Computed values

| Formula | Symmetry | Case | lab value | Theory | Remark | Result |
|---|---|---|---|---|---|---|
| 2H-CSi | - | -1% uniaxial strain along [11-20] | unstrained CSi (2H, P63mc): band gap 3.2 eV | LDA | - | calculated band gap 2.06 eV |
| orthorhombic Ge2NiPd | Pmc2_1 | - | - | RPBE | doubtful: it includes the strain energy of another functional's geometry | formation energy -0.19 eV per atom |
| monoclinic HfO6Si2 | C2 | - | - | HSE06@PBE | - | calculated band gap 6.74 eV |
| hexagonal C2SiZr | P6_3mc | +1.5% biaxial strain in the (0001) plane | - | PBE | - | mean electron effective mass 0.52 electron masses |
| trigonal As2MnNb | P-3m1 | - | - | PET-OMat-S (machine-learned potential) | - | lowest optical phonon at the zone centre (negative if imaginary) 167.6 cm⁻¹ |
| Ba2TiSnO6 | P4/mmm | -2.4% biaxial strain in the (100) plane | - | PBEsol | doubtful | mean electron effective mass 0.65 electron masses |
| hcp Co | - | - | ordered moment 1.71 μB (powder, for Co) | revPBE | - | density of states within about 0.2 eV of the Fermi level 0.899 states/eV per atom; mean Fermi velocity 3.274 10⁵ m/s; spin polarisation near the Fermi level -66.81 %; largest spin moment on one atom 1.650 μB |
| CuPt-ordered InGaAs2 | R3m | - | - | CHGNet 0.3.0 (machine-learned potential) | - | lowest optical phonon at the zone centre (negative if imaginary) 27.51 cm⁻¹ |
| hexagonal O2Sn | P6_3mc | +4.5% biaxial strain in the (0001) plane | unstrained O2Sn (P42/mnm): volume 11.91 Å³/atom (diffraction) | PBE+D3 | - | volume 13.2 Å³ per atom |
| hexagonal Re | P6_3/mmc | +3% uniaxial strain along [0001] | - | PBEsol | - | lowest optical phonon at the zone centre (negative if imaginary) 84.74 cm⁻¹ |
| tetragonal Co4Fe3Pt | I4/mmm | - | - | LDA | - | lattice constant a 3.814 Å; lattice constant c 12.22 Å; density 11.18 g/cm³; mean distance to the nearest neighbour 2.398 Å |
| orthorhombic Ni3Sn2 | Pnma | -1% biaxial strain in the (001) plane | - | PBEsol | - | volume 14.5 Å³ per atom |